Calculated properties

Task: estimate the PET-OMat-S (machine-learned potential) result for GaLa₂Li₂Si₂ (space group Cmc2₁) (remark: without LO-TO splitting).
Answer: highest optical phonon frequency at Γ 423 cm^-1

Q: What does PET-OMat-S (machine-learned potential) give for Cd3ZnS3Se (space group Ima2)?
A: The E_f is -0.66 eV atom⁻¹.

Q: What does PBEsol give for VTi₂HfO₈ (space group P4̄m2) (biaxially strained by +2.4% in the (001) plane)?
A: The average volume per atom is 11.9 Å³ per atom.

Q: What does PBE give for VTiO₄ (space group I4̄m2) (+2.4% uniaxial strain parallel to [001])?
A: The DOS near EF (about ±0.2 eV) is 0.562 states/eV per atom, the spin polarization ratio near the Fermi energy is 96.99 %, the largest local spin magnetic moment μ_spin is 0.795 Bohr magnetons, the E_strain is 1.921 meV per atom and the σ (uniaxial, tension positive) is 2.090 GPa.

Q: What does PET-MAD-S 1.6 (machine-learned potential) give for ordered W₀.₅Mo₀.₅N (space group C2/c) (remark: doubtful: the cells may differ in a second way, such as a distortion that only some of them made, so their differences needn't come from the stated change)?
A: The average volume per atom is 10.0 Å³ per atom.

Task: estimate the LDA result for CuAlBr₄ (copper(I) tetrabromoaluminate) (space group Cmmm) (remark: doubtful: it includes the strain energy of another functional's geometry).
Answer: E_f -1.01 eV atom⁻¹

In experiments on unstrained Tl (P63/mmc), the volume is 28.04 Å³/atom (5 K, diffraction).
Q: What does PW91 give for alpha-thallium (biaxially strained by +0.5% in the (0001) plane) (remark: doubtful: the k-mesh, or the interpolation on it, may be too coarse)?
A: The average volume per atom is 31.1 Å³ per atom.

Q: What does PBE give for ordered In₀.₈Ga₀.₂P₀.₂As₀.₈ (space group I4mm) (-1.5% uniaxial strain parallel to [100])?
A: The DOS near EF (about ±0.2 eV) is 0.553 states/eV per atom, the E_strain is 0.813 meV per atom and the σ (uniaxial, tension positive) is -0.895 GPa.

As measured, unstrained RuAl (Pm-3m) has a Poisson's ratio of 0.28 (polycrystal, experimental column of Table 8).
Task: estimate the PBE result for B2 RuAl (space group Pm3̄m) (using the TiRu cell parameters).
Answer: C44 95.40 GPa, ν (Hill average) 0.255, isotropic aggregate VP 5.916 km/s, polycrystalline transverse sound velocity 3.391 km/s and Debye temperature ΘD from the average sound velocity 458.6 K

Task: estimate the PBEsol result for ordered AlP₀.₅Sb₀.₅ (space group R3m) (+1.6% (0001) biaxial strain, out-of-plane dimension fixed).
Answer: lowest q = 0 optical phonon frequency ν_opt (minus sign if imaginary) 72.39 cm^-1

Q: What does MACE-MPA-0 (machine-learned potential) give for Ni₄Pd₄CoFe₃ (space group Pmm2) (biaxially strained by +0.8% in the (001) plane)?
A: The average volume per atom is 13.0 Å³ per atom.

Q: What does GLLB-SC give for ZrSnO4 (space group I-4m2)?
A: The computed band-gap energy is 5.86 eV.

Task: estimate the RPBE result for trirutile cobalt tantalate (+0.75% uniaxial strain parallel to [100]).
Answer: largest local spin magnetic moment μ_spin 2.590 Bohr magnetons

Task: estimate the PBE result for NiFe₃SrB (space group P6/mmm).
Answer: a 5.257 angstrom and unit cell dimension c 6.945 angstrom

Q: What does PW91 give for ordered TiSi₀.₅Ge₀.₅ (space group Pmma)?
A: The average volume per atom is 17.6 Å³ per atom.

Experimentally, CoSi (P213) has a formation enthalpy of -100 kJ/mol (298 K).
Q: What does PBE give for CoSi (cobalt monosilicide) (space group Pnma) (remark: doubtful: it includes the strain energy of another functional's geometry)?
A: The E_f is -0.48 eV atom⁻¹.